formula	space group	case	method	remark	result	observed
rhombohedral TaSc15Bi12Ca16S20(01-15) slab	R3m	-	r2SCAN+rVV10	-	surface formation energy 0.8 J/m^2	-
trigonal Pt6Ir2Mo(0001) slab	P-31m	-	DFT (r2SCAN)	-	surface formation energy 1.6 J/m^2	-
triclinic V7BeBa16F48	P-1	-	r2SCAN+U	-	formation energy -3.8 eV atom⁻¹	-
tetragonal InAgS2	-	-	r2SCAN+rVV10	-	formation energy -0.6 eV atom⁻¹	-
tetragonal Ni2SmAs2	I4/mmm	-	DFT (r2SCAN)	-	calculated density 8.52 g/cm³; energy relative to competing phases 30 meV per atom; DOS(E_F) 0.35 per eV per atom	-
orthorhombic NiSc2Ge6	Cmmm	compare: mixture	LDA against the same mixture relaxed again	-	LDA energy relative to the mixture of competing phases -22 meV per atom	-
rhombohedral Fe6WTa6	R-3m	-	DFT (r2SCAN)	-	elastic shear modulus 101 GPa; Young's modulus of elasticity 262 GPa	-
triclinic Bi2Al31Sb15As16	P1	-	HSEsol	-	atomic volume 26 A^3/atom	-
orthorhombic In2ZnSiN4	Pmn21	-	a fit to the RPA's screening (on r2SCAN's bands)	-	range-separation parameter 1.38 Å⁻¹	-
trigonal PtIrNi(0001) slab	P-3m1	slab: large	RPBE	-	ΔE_H (RPBE) -0.08 eV; OOH adsorption energy using the revised PBE functional of Hammer, Hansen and Nørskov 4.35 eV; ΔE_H* − ΔE_OOH* from RPBE -4.44 eV	-
LiMnVO4	Cmcm	-	r2SCAN+U	-	net magnetic moment μ 0.0 μB/atom	-
monoclinic Ba8GeMo7O32	P2	-	r2SCAN+U	-	formation energy -2.6 eV atom⁻¹	-
trigonal Si4O7Te	P-3	-	hybrid DFT (HSE06)	-	calculated E_g (direct) 4.72 eV	-
orthorhombic MnKO4	Pnma	-	r2SCAN+U+rVV10	-	net magnetic moment μ 0.0 μB/atom	-
orthorhombic NbTl3S4(100) slab	Fdd2	-	r2SCAN+rVV10	perhaps lowered by a distortion	surface formation energy 0.3 J/m^2	-
spinel Mn2MgO4	I41/amd	-	DFT (r2SCAN)	-	atomic volume 11 A^3/atom	volume 10.88 Å³/atom (diffraction)